First-principles data

tetragonal PtAu4 (I4/m) was studied in r2SCAN meta-GGA, where its lowest principal value of ρe-ph at 300 K from the r2SCAN functional equals 2.79 micro-ohm cm, its ratio of the largest to the smallest principal resistivity calculated with r2SCAN equals 1.04, its phonon-limited resistivity at 77 K from the Ziman formula (r2SCAN) equals 0.60 micro-ohm cm, its temperature coefficient of resistivity (TCR) due to electron-phonon scattering at 300 K, calculated with r2SCAN equals 0.343 % per K, its Drude relaxation time at 300 K (r2SCAN) equals 32.0 fs and its Drude plasma frequency calculated with r2SCAN equals 7.36 eV. tetragonal Pt2Au4Ga (I4/mmm) was studied in r2SCAN meta-GGA, where its lowest principal value of ρe-ph at 300 K from the r2SCAN functional equals 4.32 micro-ohm cm, its ratio of the largest to the smallest principal resistivity calculated with r2SCAN equals 1.07, its phonon-limited resistivity at 77 K from the Ziman formula (r2SCAN) equals 0.95 micro-ohm cm, its temperature coefficient of resistivity (TCR) due to electron-phonon scattering at 300 K, calculated with r2SCAN equals 0.344 % per K, its Drude relaxation time at 300 K (r2SCAN) equals 19.3 fs and its Drude plasma frequency calculated with r2SCAN equals 7.49 eV. Within r2SCAN meta-GGA, hexagonal SrCuSi (P63/mmc) is found to have a lowest principal value of ρe-ph at 300 K from the r2SCAN functional of 15.16 micro-ohm cm, a ratio of the largest to the smallest principal resistivity calculated with r2SCAN of 28.35, a phonon-limited resistivity at 77 K from the Ziman formula (r2SCAN) of 3.30 micro-ohm cm, a temperature coefficient of resistivity (TCR) due to electron-phonon scattering at 300 K, calculated with r2SCAN of 0.369 % per K, an electron momentum relaxation time at 300 K (Drude model) of 9.3 fs and a Drude plasma frequency calculated with r2SCAN of 4.85 eV. Within r2SCAN meta-GGA, Hf3TlC2 (P63/mmc) is found to have a lowest principal value of ρe-ph at 300 K from the r2SCAN functional of 12.16 micro-ohm cm, a ratio of the largest to the smallest principal resistivity calculated with r2SCAN of 4.64, a phonon-limited resistivity at 77 K from the Ziman formula (r2SCAN) of 2.62 micro-ohm cm, a temperature coefficient of resistivity (TCR) due to electron-phonon scattering at 300 K, calculated with r2SCAN of 0.393 % per K, a Drude relaxation time at 300 K (r2SCAN) of 18.8 fs and a Drude plasma frequency calculated with r2SCAN of 3.98 eV. YSc7O4 (R3m) was studied in r2SCAN meta-GGA, where its lowest principal value of ρe-ph at 300 K from the r2SCAN functional equals 99.03 micro-ohm cm, its ratio of the largest to the smallest principal resistivity calculated with r2SCAN equals 1.24, its phonon-limited resistivity at 77 K from the Ziman formula (r2SCAN) equals 10.57 micro-ohm cm, its temperature coefficient of resistivity (TCR) due to electron-phonon scattering at 300 K, calculated with r2SCAN equals 0.397 % per K, its Drude relaxation time at 300 K (r2SCAN) equals 18.5 fs and its Drude plasma frequency calculated with r2SCAN equals 1.58 eV. AlB2-type MgB2 was studied in r2SCAN meta-GGA, where its lowest principal value of ρe-ph at 300 K from the r2SCAN functional equals 6.28 micro-ohm cm, its ratio of the largest to the smallest principal resistivity calculated with r2SCAN equals 1.04, its phonon-limited resistivity at 77 K from the Ziman formula (r2SCAN) equals 0.08 micro-ohm cm, its temperature coefficient of resistivity (TCR) due to electron-phonon scattering at 300 K, calculated with r2SCAN equals 0.644 % per K, its Drude relaxation time at 300 K (r2SCAN) equals 15.1 fs and its Drude plasma frequency calculated with r2SCAN equals 7.10 eV. In the lab, it shows a plasma energy of 6.3 eV (roughly, along c, from the spectral weight below 1.7 eV, at room temperature, by ellipsometry and reflectivity, on a single crystal). Within r2SCAN meta-GGA, tetragonal DyNiCuSi2 (P4/nmm) is found to have a lowest principal value of ρe-ph at 300 K from the r2SCAN functional of 10.59 micro-ohm cm. hexagonal Ti4GeN3 (P63/mmc) was studied in r2SCAN meta-GGA, where its lowest principal value of ρe-ph at 300 K from the r2SCAN functional equals 29.89 micro-ohm cm, its ratio of the largest to the smallest principal resistivity calculated with r2SCAN equals 1.27, its phonon-limited resistivity at 77 K from the Ziman formula (r2SCAN) equals 2.66 micro-ohm cm, its relative temperature coefficient of the electron-phonon resistivity, d(ln ρ)/dT, at 300 K equals 0.437 % per K, its Drude relaxation time at 300 K (r2SCAN) equals 8.1 fs and its Drude plasma frequency calculated with r2SCAN equals 4.34 eV. γ-Nb4N3 (I4/mmm) was studied in r2SCAN meta-GGA, where its lowest principal value of ρe-ph at 300 K from the r2SCAN functional equals 33.17 micro-ohm cm, its ratio of the largest to the smallest principal resistivity calculated with r2SCAN equals 1.29, its phonon-limited resistivity at 77 K from the Ziman formula (r2SCAN) equals 5.20 micro-ohm cm, its temperature coefficient of resistivity (TCR) due to electron-phonon scattering at 300 K, calculated with r2SCAN equals 0.383 % per K, its Drude relaxation time at 300 K (r2SCAN) equals 4.5 fs and its Drude plasma frequency calculated with r2SCAN equals 5.51 eV. Within r2SCAN meta-GGA, orthorhombic TaNb2Sn (Ama2) is found to have a lowest principal value of ρe-ph at 300 K from the r2SCAN functional of 151.25 micro-ohm cm, a ratio of the largest to the smallest principal resistivity calculated with r2SCAN of 1.19, a phonon-limited resistivity at 77 K from the Ziman formula (r2SCAN) of 30.91 micro-ohm cm, a temperature coefficient of resistivity (TCR) due to electron-phonon scattering at 300 K, calculated with r2SCAN of 0.351 % per K, a Drude relaxation time at 300 K (r2SCAN) of 2.5 fs and a Drude plasma frequency calculated with r2SCAN of 3.46 eV. Within r2SCAN meta-GGA, cubic PtHg4 (Im-3m) is found to have a lowest principal value of ρe-ph at 300 K from the r2SCAN functional of 20.66 micro-ohm cm, a ratio of the largest to the smallest principal resistivity calculated with r2SCAN of 1.00, a phonon contribution to the electrical resistivity at 77 K (Ziman formula) of 4.79 micro-ohm cm, a temperature coefficient of resistivity (TCR) due to electron-phonon scattering at 300 K, calculated with r2SCAN of 0.339 % per K, a Drude relaxation time at 300 K (r2SCAN) of 21.5 fs and a Drude plasma frequency calculated with r2SCAN of 3.32 eV. Within r2SCAN meta-GGA, NaAu2Tl (Pmma) is found to have a lowest principal value of ρe-ph at 300 K from the r2SCAN functional of 15.83 micro-ohm cm, a ratio of the largest to the smallest principal resistivity calculated with r2SCAN of 2.35, a phonon-limited resistivity at 77 K from the Ziman formula (r2SCAN) of 5.92 micro-ohm cm, a temperature coefficient of resistivity (TCR) due to electron-phonon scattering at 300 K, calculated with r2SCAN of 0.337 % per K, a Drude relaxation time at 300 K (r2SCAN) of 7.7 fs and a Drude plasma frequency calculated with r2SCAN of 5.03 eV. Within r2SCAN meta-GGA, tetragonal Cu3InS4 (I-42m) is found to have a lowest principal value of ρe-ph at 300 K from the r2SCAN functional of 24.79 micro-ohm cm, a ratio of the largest to the smallest principal resistivity calculated with r2SCAN of 1.26, a phonon-limited resistivity at 77 K from the Ziman formula (r2SCAN) of 4.39 micro-ohm cm, a temperature coefficient of resistivity (TCR) due to electron-phonon scattering at 300 K, calculated with r2SCAN of 0.376 % per K, a Drude relaxation time at 300 K (r2SCAN) of 13.1 fs and a Drude plasma frequency calculated with r2SCAN of 3.60 eV. Within r2SCAN meta-GGA, Ti3B2C2 (R-3m) is found to have a lowest principal value of ρe-ph at 300 K from the r2SCAN functional of 8.92 micro-ohm cm, a ratio of the largest to the smallest principal resistivity calculated with r2SCAN of 1.04, a phonon-limited resistivity at 77 K from the Ziman formula (r2SCAN) of 0.26 micro-ohm cm, a temperature coefficient of resistivity (TCR) due to electron-phonon scattering at 300 K, calculated with r2SCAN of 0.558 % per K, a Drude relaxation time at 300 K (r2SCAN) of 36.7 fs and a Drude plasma frequency calculated with r2SCAN of 3.82 eV. Within r2SCAN meta-GGA, cubic Sc2O (Fd-3m) is found to have a lowest principal value of ρe-ph at 300 K from the r2SCAN functional of 79.91 micro-ohm cm, a ratio of the largest to the smallest principal resistivity calculated with r2SCAN of 1.00, a phonon-limited resistivity at 77 K from the Ziman formula (r2SCAN) of 7.65 micro-ohm cm, a temperature coefficient of resistivity (TCR) due to electron-phonon scattering at 300 K, calculated with r2SCAN of 0.400 % per K, a Drude relaxation time at 300 K (r2SCAN) of 12.6 fs and a Drude plasma frequency calculated with r2SCAN of 2.20 eV. Within r2SCAN meta-GGA, cubic Li2CuAl (F-43m) is found to have a lowest principal value of ρe-ph at 300 K from the r2SCAN functional of 6.33 micro-ohm cm, a ratio of the largest to the smallest principal resistivity calculated with r2SCAN of 1.00, a phonon-limited resistivity at 77 K from the Ziman formula (r2SCAN) of 0.73 micro-ohm cm, a temperature coefficient of resistivity (TCR) due to electron-phonon scattering at 300 K, calculated with r2SCAN of 0.397 % per K, a Drude relaxation time at 300 K (r2SCAN) of 12.3 fs and a Drude plasma frequency calculated with r2SCAN of 7.93 eV.